Computed values

PBEsol predicts that Cu3SbS4 in P-43m, #215 has a cell volume per atom of 19.0 A^3/atom. Measurements on Cu3SbS4 (I-42m) find a volume of 19.55 Å³/atom (diffraction). PET-OMat-S (machine-learned potential) predicts that Sn2NiPd in P4mm, #99 (+1.5% biaxial strain parallel to (001)) has a cell volume per atom of 18.7 A^3/atom. PET-OMat-S (machine-learned potential) gives Zn3NiGd2 in Pmm2, #25 (+0.75% axial strain in the [010] direction) a cell volume per atom of 20.0 A^3/atom. HSE06 gives HgCd3S2Se2 in R3m, #160 a cell volume per atom of 27.4 A^3/atom. PET-MAD-S 1.6 (machine-learned potential) predicts that chalcopyrite InCuS2 (+2% axial strain in the [100] direction) has a cell volume per atom of 21.3 A^3/atom. Experiment gives unstrained InCuS2 (I-42d) a volume of 21.04 Å³/atom (diffraction). r²SCAN gives AlWO4 in Cmmm, #65 (+0.75% biaxial strain parallel to (001)) a cell volume per atom of 10.0 A^3/atom. In the lab, unstrained AlWO4 (C2/m) shows a volume of 9.78 Å³/atom (diffraction). PET-OMat-S (machine-learned potential) predicts that Co3SmB2 in P6/mmm, #191 has a cell volume per atom of 11.1 A^3/atom. Experiment gives Co3SmB2 (P6/mmm) a volume of 11.29 Å³/atom (diffraction). MACE-MPA-0 (machine-learned potential) predicts that YSc2GaN4 in P1 (P1 order with 50% unlike pairs) has a cell volume per atom of 12.1 A^3/atom.